According to PBEsol, Zr4Al (I4/m, tetragonal) (remark: doubtful) has a phonon-limited resistivity at 300 K of 108.4 μΩ cm. At the LDA level, cubic BaZrO3 (Pm-3m, cubic) shows a theoretical smallest direct gap of 3.316 eV. Measurements on BaZrO3 (Pm-3m) find a smallest direct gap of 4.86 eV (cubic perovskite, UV-visible transmittance). According to r2SCAN, ordered Rb0.5Na0.25Li0.25Br (P4mm, tetragonal) has a hole mass (harmonic mean over directions) of 1.011 m_e and a highest zone-centre vibration of the computed cell of 337.9 cm⁻¹. According to LDA, Ga2PSb (I-42d) (remark: doubtful: it includes the strain energy of another functional's geometry) has a formation energy of -0.23 eV/atom. At the PBEsol level, epsilon1-Cu3Ge (Pmmn, orthorhombic) (uniaxially strained by -1.5% along [001]) shows a lowest optical phonon at the zone centre (negative if imaginary) of 109.9 cm⁻¹. According to HSE06, ordered Ti0.5Hf0.5Ga3 (P4/mmm, tetragonal) has a theoretical band gap of 0.00 eV. At the DD-r2SCANH level, Ca2TaNbO7 (Cm, monoclinic) shows a theoretical band gap of 7.51 eV. According to r2SCAN+SOC, Pd2Ge (P4/nmm, tetragonal) has a volume of 15.5 Å³/atom. According to MS-PBEl, TiCoAgCu (F-43m, cubic) has a net magnetic moment of 0.28 μB/atom. At the r2SCAN level, LuScAu2O6 (P2/m, monoclinic) shows a shortest distance from O to its first shell of neighbours of 1.958 Å and a longest distance from O to its first shell of neighbours of 2.126 Å. According to r2SCAN, NbWMo4 (P3m1, trigonal) has a density of states within about 0.2 eV of the Fermi level of 0.457 states/eV per atom, a Drude plasma energy (mean over directions) of 7.675 eV, a Drude plasma energy (in the basal plane) of 7.663 eV, a Drude plasma energy (along c) of 7.697 eV, a resistivity times mean free path, ρλ (mean over directions) of 7.649 10⁻¹⁶ Ω m² and a resistivity times mean free path, ρλ (in the basal plane) of 7.779 10⁻¹⁶ Ω m². According to PBEsol, ordered ZrWAl0.75Ga0.25 (Amm2, orthorhombic) has a volume of 17.8 Å³/atom.